Simulation summary

formula & space group & case & theory & result & measured \\
\hline
Ti₂CS & P6₃/mmc, no. 194 & (0001) plane strained biaxially by -1% & PW91 & cell volume per atom 12.4 Å^3/atom & unstrained Ti2CS (P63/mmc): volume = 12.49 Å³/atom (diffraction) \\
Zr2CN & P4/mmm & - & GGA-PBEsol & cell parameter a 3.262 angstrom; c-axis length 4.615 angstrom; D_calc 7.050 g/cm3; average nearest-neighbour interatomic distance 2.307 angstrom & - \\
AlB₂N₂P & P3m1, no. 156 & (0001) plane strained biaxially by -2% & LAK & computed E_gap 0.35 eV & - \\
Mo₂NbCN₂ & I4mm, no. 107 & - & r²SCAN & electronic density of states near the Fermi level (within about 0.2 eV) 0.527 states/eV per atom; isotropically averaged Drude plasma energy 5.052 eV; unscreened plasma energy in the basal plane 6.013 eV; ħω_p,c 2.061 eV; (ρλ)_avg over directions 9.065 10⁻¹⁶ Ω m²; resistivity–mean free path product in the basal plane 6.432 10⁻¹⁶ Ω m² & - \\
B₂AsSb & P4̄m2, no. 115 & (100) plane strained biaxially by +3% & GGA-PBEsol & bulk modulus 95 GPa & - \\
delta-titanium nitride & - & at p = 2.5 GPa & GGA-PBEsol & C44 175.6 GPa; Voigt-Reuss-Hill Poisson ratio ν_VRH 0.226; longitudinal sound velocity vl (polycrystalline) 10.30 km/s; transverse wave speed cT in a polycrystalline solid 6.130 km/s; Debye temperature from elastic constants 963.8 K & TiN (Fm-3m) at ambient pressure: Poisson's ratio = 0.25, longitudinal speed of sound = 9.4 km/s (Brillouin scattering), transverse speed of sound = 5.72 km/s (Brillouin scattering), Debye temperature = 650 K; TiN (cubic, Fm-3m) at ambient pressure: C44 = 163 GPa \\
CsCl-type cesium bromide & - & - & LDA & cell volume per atom 35.3 Å^3/atom & - \\
zinc-blende ZnSe & F-43m & - & GGA-PBE & bulk modulus 57 GPa & bulk modulus = 62 GPa (zincblende, ultrasonic) \\
2H-SnS2 & P-3m1 & +0.5% biaxial strain in the (0001) plane & r²SCAN+D3(BJ) & cell volume per atom 23.0 Å^3/atom & - \\
Cd₂MgS₂Se & I4̄m2, no. 119 & - & PBE0@PBE & computed E_gap 3.01 eV & - \\
TaRuCN & P3m1, no. 156 & - & r²SCAN & computed E_gap 0.00 eV & - \\
TaNbSi & P3m1 & - & r²SCAN & lowest zone-center optical phonon frequency (negative if imaginary) 137.7 cm-1; phonon-induced electrical resistivity parallel to the basal plane at 300 K 18.37 μΩ-cm; ρph(300 K) along c 28.66 μΩ-cm; electron-phonon coupling constant λ 0.441; electron mean free path λ (300 K) 7.783 nm & - \\